First-principles data

Crystal  Space group  Case  Functional  Result  measured
Hg3BeTe4  P-43m  -  r2SCAN+rVV10  net magnetic moment μ 0.00 Bohr magnetons per atom  -
Hf2PbC MAX phase  -  -  PBEsol  room-temperature resistivity 15.3 μΩ-cm  -
Au2HfAl  Fm-3m  -  PBEsol  E_form -0.54 eV atom⁻¹  -
TlLuSe2  R-3m  -  r2SCAN+rVV10  E_form -1.55 eV atom⁻¹  -
LiBaSb  P63/mmc  -  r2SCAN  volume 32.1 Å^3/atom  volume 31.22 Å³/atom (293 K, diffraction)
LuNi2Al  Fm-3m  -  PBEsol  net magnetic moment μ 0.00 Bohr magnetons per atom  -
L12 LiAl3  -  -  PBEsol, at 300 K with vibrations  mean atomic volume at room temperature from the PBEsol functional with lattice vibrations 16.35 Å^3/atom  -
RbSrAs  P4/nmm  -  r2SCAN  E_form -0.97 eV atom⁻¹  -
cubic RbPbI3  Pm-3m  -  HSE06  calculated energy gap 1.75 eV  -
FeAs2  Pnnm  -  Slack's formula on r2SCAN's elastic constants  phonon thermal conductivity at room temperature (Slack model) 63.7 W m-1 K-1  -
scheelite-type CaMoO4  I41/a  -  r2SCAN  volume 12.9 Å^3/atom  volume 12.98 Å³/atom (diffraction)
HfBeSi  P63/mmc  -  isotropic Eliashberg theory in PBEsol  superconducting critical temperature Tc from the isotropic Eliashberg equations 0.0 K  -
CaWO4  I41/a  -  HSE06  calculated energy gap 5.70 eV  -
ordered Mg0.4Zn0.6Se0.2S0.8  I-4m2  -  perturbation theory (r2SCAN)  high-frequency dielectric constant used as input to AMSET 4.8  -
zinc-blende ZnTe  -  -  r2SCAN  electronic dielectric constant 7.83  electronic permittivity 7.28
RbLaSe2  R-3m  -  r2SCAN+rVV10  volume 33.7 Å^3/atom  volume 33.60 Å³/atom (153 K, diffraction)
K2TiF6  P-3m1  -  r2SCAN+rVV10  density 3.17 g/cm³; energy relative to competing phases -65 meV atom⁻¹; E_coh per atom 4.92 eV atom⁻¹  density 2.992 g/cm³ (293 K)
HfNCl  R-3m  -  r2SCAN+D4  net magnetic moment μ 0.00 Bohr magnetons per atom  -
NaLiSe  P4/nmm  temperature: 300  Boltzmann equation in PET-MAD (on a structure that the potential relaxed and DFT didn't)  average κL at room temperature (MLIP, BTE) 2.90 W m-1 K-1; κL along the highest-κL direction (BTE, MLIP, 300 K) 3.20 W m-1 K-1; min. principal κL (300 K, BTE, MLIP) 2.30 W m-1 K-1; MLIP-based Boltzmann-transport lattice thermal conductivity anisotropy (highest/lowest direction) at room temperature 1.38; average lattice thermal conductivity without isotope scattering at room temperature from the Boltzmann transport equation with a machine-learned interatomic potential 3.00 W m-1 K-1; mean ratio of phonon linewidth to phonon frequency at room temperature from the Boltzmann equation with MLIP force constants 3.0 %  -
Sr2SbI  R-3m  -  r2SCAN+rVV10  min ω_opt(Γ) 56 cm-1; top of the phonon spectrum at Γ with the LO–TO correction applied 171 cm-1  -
Ca2SbCl  R-3m  -  HSE06  calculated energy gap 1.43 eV  -
Zn3BeTe4  P-43m  -  r2SCAN, of the electrons alone, at long wavelengths  n_max − n_min 0.000; refraction index 2.754  -
half-Heusler ZrRhSb  -  element: Sb  r2SCAN+rVV10, calibrated  antimony-121 chemical isomer shift 2.54 mm/s  -
Cs2LiTlF6  Fm-3m  -  r2SCAN, of the electrons alone, at long wavelengths  refraction index 1.580; n_max − n_min 0.000  -